Formula, Space group, Case, Theory, Remark, Result, lab value
orthorhombic ordered Hg₀.₇₅Zn₀.₂₅S₀.₅Te₀.₅, "Amm2, no. 38", -, DFT-LDA, -, bulk modulus B 56 GPa, -
tetragonal TiAu₄, "I4/mmm, no. 139", -, PET-OMAD-S (machine-learned potential), -, VRH shear modulus G 34.66 GPa; isotropic Young's modulus in the Voigt–Reuss–Hill (VRH) scheme 96.75 GPa; c11 172.6 GPa; c12 134.0 GPa; c13 150.6 GPa; c33 182.6 GPa, -
orthorhombic Hg₃Se₂Te, "Imm2, no. 44", -, PET-MAD-S 1.6 (machine-learned potential), without LO-TO splitting, maximum zone-center phonon frequency (no LO-TO splitting) 167 cm^-1, -
orthorhombic CdAs₂, "Pna2₁, no. 33", -, r2SCAN meta-GGA, -, Debye temperature from elastic constants 227.9 K, -
rhombohedral ScMg₃AlO₆, "R3m, no. 160", -, MACE-MPA-0 (machine-learned potential), -, V/N 11.6 Å3/atom, -
cubic ScRhCuSi, "F4̄3m, no. 216", -, DFT-LDA, -, V/N 13.7 Å3/atom, -
tetragonal BaWSe₄, "I4₁/amd, no. 141", -1% biaxial strain in the (001) plane, r2SCAN meta-GGA, doubtful, ε(0) 9.5, -
ZrTi2MoGe2, P4mm, -, AM05, -, DOS near E_F (about ±0.2 eV) 0.635 states/eV per atom, -
B2 VRu, "Pm3̄m, no. 221", -3% biaxial strain in the (111) plane, PET-OMAD-S (machine-learned potential), -, E_strain 30.95 meV/atom; average in-plane stress (σ_xx + σ_yy)/2 (tensile > 0) -12.96 GPa, -
ZrSiP2, Pm, -, HSE06 hybrid DFT, -, calculated E_g 0.00 eV, -
tetragonal LaRhAsO, "P4/nmm, no. 129", -, MACE-MPA-0 (machine-learned potential), -, min. optical phonon freq. at Γ (imag. as negative) 58.13 cm^-1, -
monoclinic Sn₃Te₂I₂, "C2/m, no. 12", -, rVV10, without LO-TO splitting, maximum zone-center phonon frequency (no LO-TO splitting) 127 cm^-1, -
trigonal La₂Ag₃NiAl₂, "P3m1, no. 156", -, r2SCAN meta-GGA, -, calculated E_g 0.00 eV, -
tetragonal ZnIn₂Se₄, "P4̄2m, no. 111", -, r²SCAN+D4, -, min. optical phonon freq. at Γ (imag. as negative) 55.04 cm^-1; mean electronic dielectric constant ε_∞ 6.854; n_∞ (orientational average) 2.618, "ZnIn2Se4 (I-4): electronic permittivity = 6.84 (film, nanostructure, transmittance and reflectance)"
hexagonal ordered AuZn₂Ge₀.₅Si₀.₅, "P6̄m2, no. 187", -, MACE-MPA-0 (machine-learned potential), -, formation energy per atom 0.10 eV per atom, -
tetragonal LiCaAs, "P4/nmm, no. 129", -, DFT (PBEsol), without LO-TO splitting, maximum zone-center phonon frequency (no LO-TO splitting) 363 cm^-1, -
tetragonal ScAsSe, "I4/mmm, no. 139", -, PET-OMat-S (machine-learned potential), -, c44 37.74 GPa; Poisson's ratio (Voigt–Reuss–Hill average) 0.234; polycrystalline longitudinal elastic wave velocity v_l 5.116 km/s; polycrystalline shear wave velocity 3.013 km/s; Debye temperature from elastic constants 366.6 K, -
trigonal ordered TiS₁.₂₅Te₀.₇₅, "P3m1, no. 156", -, rVV10, -, formation energy per atom -1.11 eV per atom, -
SrAg5, F-43m, -, r2SCAN meta-GGA, -, formation energy per atom -0.14 eV per atom, -
monoclinic YTl₂BiSe₄, "P2/m, no. 10", -, HSE06 hybrid DFT, -, calculated E_g 1.01 eV, -
IrRhZnAl, F-43m, -, r²SCAN+rVV10+SOC, -, calculated E_g 0.00 eV, -
orthorhombic Mg₂GeO₄, "Imma, no. 74", +2% uniaxial strain along [001], HSE06 hybrid DFT, without LO-TO splitting, maximum zone-center phonon frequency (no LO-TO splitting) 808 cm^-1, "unstrained Mg2GeO4 (Fd-3m): highest zone-centre phonon = 777 cm⁻¹ (powder, Raman)"
BaCaBiAsO6, R3, -, r2SCAN meta-GGA, -, ε(0) 33.2, -
orthorhombic Y₃GaO₆, "Cmc2₁, no. 36", at 12 GPa, HSE06 hybrid DFT, -, calculated E_g 5.71 eV, "Y3GaO6 (Cmc21) at ambient pressure: band gap = 5.49 eV (powder, UV-visible absorption)"